Calculated properties

[r2SCAN+U] RuFeCs4O6 in C2: volume = 20 Å³ per atom
[r2SCAN+rVV10] nitric acid monohydrate in R3: volume = 9 Å³ per atom [experiment: (H3O)NO3 (Pna21): volume = 9.20 Å³/atom (diffraction)]
[r²SCAN] Co2OsGe4 in I4122: volume = 15 Å³ per atom
[r²SCAN] KLa2Mn2O7 in I4/mmm: volume = 13 Å³ per atom
[r²SCAN] IrSbTe in P2_13: volume = 22 Å³ per atom
[HSE] GaN3 in C2/c: volume = 17 Å³ per atom
[r²SCAN] AlK6As2 in Ibam: volume = 49 Å³ per atom
[r²SCAN] Sn2ZnBr6 in Cm: volume = 36 Å³ per atom
[r2SCAN+rVV10] Hg2W3MoSe6S2 in P-3m1: volume = 21 Å³ per atom
[r²SCAN] InCsSb3As in Pnma: volume = 36 Å³ per atom
[r2SCAN+D4] ScPTe in P4/nmm: volume = 22 Å³ per atom
[HSE] CuAg2AsS4 in I-4: volume = 21 Å³ per atom
[r²SCAN] KNb(BO3)2 in R-3: volume = 13 Å³ per atom
[r²SCAN] Bi2Al2Ga in I-4: volume = 31 Å³ per atom
[r²SCAN] Mg3NbN3F in Pmmm: volume = 10 Å³ per atom
[r2SCAN+rVV10] Ga2CoLi in Fm-3m: volume = 12 Å³ per atom
[r2SCAN+rVV10] Sn7Bi4Te13 in P-1: volume = 34 Å³ per atom
[r²SCAN] WTaB2 in I4_1md: volume = 11 Å³ per atom
[r2SCAN+rVV10] AgGe2SbTe4 in R3m: volume = 27 Å³ per atom
[rev-vdW-DF2] SbSe in P-3m1: volume = 28 Å³ per atom
[r²SCAN] FeNi2O4 in Imma: volume = 10 Å³ per atom
[r²SCAN] Zr3BeSiB4 in P-6: volume = 12 Å³ per atom
[r²SCAN] Ta2Hf2CN3 in R-3m: volume = 11 Å³ per atom
[r²SCAN] beryllium orthovanadate in R3: volume = 11 Å³ per atom